First-principles data

We ran rev-vdW-DF2 on cubic ZrB12 (Fm-3m) and found that its aggregate shear modulus is 206 GPa, its E_iso is 478 GPa, its ν_iso is 0.161, its elastic constant C11 is 437 GPa, its elastic constant C12 is 134 GPa and its elastic constant C13 is 134 GPa. In the lab, ZrB12 (Fm-3m) shows a C11 of 443 GPa (low-temperature measurement) and a C12 of 129 GPa (low-temperature measurement).
When Ca2Fe2O5 (Pnma) is calculated with DFT (PBEsol), the aggregate shear modulus is 50.2 GPa, the E_iso is 133 GPa, the ν_iso is 0.329, the elastic constant C11 is 187 GPa, the elastic constant C12 is 95.9 GPa and the elastic constant C13 is 91.6 GPa.
We ran AM05 on CeRhAs (Pnma) and found that its aggregate shear modulus is 38.8 GPa, its E_iso is 104 GPa, its ν_iso is 0.337, its elastic constant C11 is 85.5 GPa, its elastic constant C12 is 77.2 GPa and its elastic constant C13 is 107 GPa.
When hexagonal Bi2Ge3O9 (P63/m) is calculated with revTPSS, the aggregate shear modulus is 31.0 GPa, the E_iso is 75.3 GPa, the ν_iso is 0.214, the elastic constant C11 is 98.2 GPa, the elastic constant C12 is 14.2 GPa and the elastic constant C13 is 25.2 GPa.
When cubic CaF2 (Fm-3m) is calculated with OFR2, the aggregate shear modulus is 44.1 GPa, the E_iso is 114 GPa, the ν_iso is 0.292, the elastic constant C11 is 172 GPa, the elastic constant C12 is 50.8 GPa and the elastic constant C13 is 50.8 GPa. Experiment gives it a shear modulus of 42.4 GPa (fluorite, 298 K, isotropic average), a Young's modulus of 108 GPa (cubic, polycrystal, 293 K), a Poisson's ratio of 0.29 (cubic, polycrystal, 293 K), a C11 of 165 GPa (fluorite, single crystal, 298 K) and a C12 of 46 GPa (cubic, single crystal, 298 K).
When dhcp La (P63/mmc) is calculated with rev-vdW-DF2, the aggregate shear modulus is 17.5 GPa, the E_iso is 43.3 GPa, the ν_iso is 0.233, the elastic constant C11 is 52.7 GPa, the elastic constant C12 is 19.2 GPa and the elastic constant C13 is 10.4 GPa. When La (P63/mmc) is measured, the shear modulus is 14.9 GPa (dhcp), the Young's modulus is 37.9 GPa and the Poisson's ratio is 0.288 (A3 (hexagonal)).
When NaTl-type InLi is calculated with r²SCAN+D4, the aggregate shear modulus is 20.7 GPa, the E_iso is 53.1 GPa, the ν_iso is 0.283, the elastic constant C11 is 51.1 GPa, the elastic constant C12 is 35.6 GPa and the elastic constant C13 is 35.6 GPa. Measurements on it find a C11 of 55.89 GPa (single crystal, 293 K, ultrasonic) and a C12 of 41.69 GPa (single crystal, 293 K, ultrasonic).
When ferroelectric NaNO2 is calculated with vdW-DF3-opt2, the aggregate shear modulus is 12.3 GPa, the E_iso is 32.4 GPa, the ν_iso is 0.318, the elastic constant C11 is 36.0 GPa, the elastic constant C12 is 23.9 GPa and the elastic constant C13 is 11.2 GPa.
When skutterudite Os4CeP12 is calculated with PBE0, the aggregate shear modulus is 133 GPa, the E_iso is 328 GPa, the ν_iso is 0.228, the elastic constant C11 is 381 GPa, the elastic constant C12 is 111 GPa and the elastic constant C13 is 111 GPa.
When ZnSe is calculated with BLYP, the aggregate shear modulus is 26.4 GPa, the E_iso is 67.0 GPa, the ν_iso is 0.269, the elastic constant C11 is 71.5 GPa, the elastic constant C12 is 36.9 GPa and the elastic constant C13 is 36.9 GPa. In the lab, ZnSe (F-43m) shows a shear modulus of 29.1 GPa, a Young's modulus of 67 GPa (polycrystal, standard CVD), a Poisson's ratio of 0.28 (polycrystal, CVD), a C11 of 85.9 GPa (295 K, ultrasonic pulse echo) and a C12 of 49.8 GPa (cubic).
When half-Heusler PdErSb is calculated with optB88-vdW, the aggregate shear modulus is 43.7 GPa, the E_iso is 113 GPa, the ν_iso is 0.299, the elastic constant C11 is 145 GPa, the elastic constant C12 is 68.7 GPa and the elastic constant C13 is 68.7 GPa. In experiments on it, the Young's modulus is 123 GPa (half-Heusler, polycrystal, spark plasma sintered, PEM).
We ran rVV10 on monoclinic Cu2GeS3 and found that its aggregate shear modulus is 31.3 GPa, its E_iso is 81.8 GPa, its ν_iso is 0.308, its elastic constant C11 is 125 GPa, its elastic constant C12 is 48.9 GPa and its elastic constant C13 is 41.6 GPa.
When crocoite (CrPbO4) is calculated with PBE0, the aggregate shear modulus is 16.5 GPa, the E_iso is 42.3 GPa, the ν_iso is 0.283, the elastic constant C11 is 83.3 GPa, the elastic constant C12 is 10.3 GPa and the elastic constant C13 is 21.3 GPa.
We ran revPBE on monoclinic MnSiO3 (P21/c) and found that its aggregate shear modulus is 24.6 GPa, its E_iso is 68.8 GPa, its ν_iso is 0.398, its elastic constant C11 is 217 GPa, its elastic constant C12 is 87.7 GPa and its elastic constant C13 is 104 GPa.
When hexagonal V6BaO11 (P63/mmc) is calculated with r²SCAN+rVV10, the aggregate shear modulus is 96.4 GPa, the E_iso is 251 GPa, the ν_iso is 0.300, the elastic constant C11 is 359 GPa, the elastic constant C12 is 177 GPa and the elastic constant C13 is 130 GPa.
We ran B3LYP on CsCl-type TlBr (Pm-3m) and found that its aggregate shear modulus is 5.09 GPa, its E_iso is 13.9 GPa, its ν_iso is 0.367, its elastic constant C11 is 34.0 GPa, its elastic constant C12 is 9.2 GPa and its elastic constant C13 is 9.2 GPa. Experimentally, it has a shear modulus of 8.7 GPa, a Young's modulus of 23 GPa, a Poisson's ratio of 0.324 (CsCl type, single crystal, 293 K, Hill average of single-crystal constants, ultrasonic pulse), a C11 of 37.6 GPa (cubic, single crystal, 298 K) and a C12 of 14.8 GPa (cubic, single crystal, 298 K).